Computed values

Within HSE06 hybrid DFT, LiHfON (space group P4/mmm) is found to have a computed E<sub>gap</sub> of 0.75 eV.
Within an independent-particle absorption spectrum (r2SCAN+D4, shifted to HSE06's gap), NbOBr2 (space group Imm2) is found to have a high-frequency dielectric constant ε<sub>∞</sub> in the independent-particle approximation of 5.15 and a computed energy of the absorption threshold above the fundamental gap of 0.38 eV.
BiISe (space group Pnma) was studied in r2SCAN+rVV10, where its average volume per atom equals 35.2 Å³/atom. Measurements on BiISe (Pnma) find a volume of 32.34 Å³/atom (293 K, diffraction).
Within r2SCAN+rVV10, BeLi<sub>2</sub>Se<sub>2</sub> (space group P-4m2) is found to have an average volume per atom of 16.1 Å³/atom.
Within r2SCAN+rVV10, Rb2HgZnP2 (space group Imm2) is found to have a computed direct gap E<sub>g</sub>^dir of 0.41 eV.
La5LuIn2 (space group I4/mmm) was studied in r2SCAN meta-GGA, where its average volume per atom equals 31.7 Å³/atom.
CaCd<sub>2</sub>Mg<sub>2</sub> (space group P4/mbm) was studied in r2SCAN, from the optical spectrum, where its intraband plasma frequency equals 5.09 eV.
BrClZr<sub>2</sub> (space group R3m) (temperature: 300, doping: 20) was studied in r2SCAN meta-GGA, where its electron m*<sub>cond</sub> at n = 10²⁰ cm⁻³ and 300 K equals 1.19 m0, its Fermi surface complexity factor at 300 K for an electron concentration of 10²⁰ cm⁻³ equals 5.6, its conductivity effective mass at a hole concentration of 10²⁰ cm⁻³ and 300 K equals 0.80 m0 and its complexity factor (p-type, 10²⁰ carriers/cm³, 300 K) equals 1.3.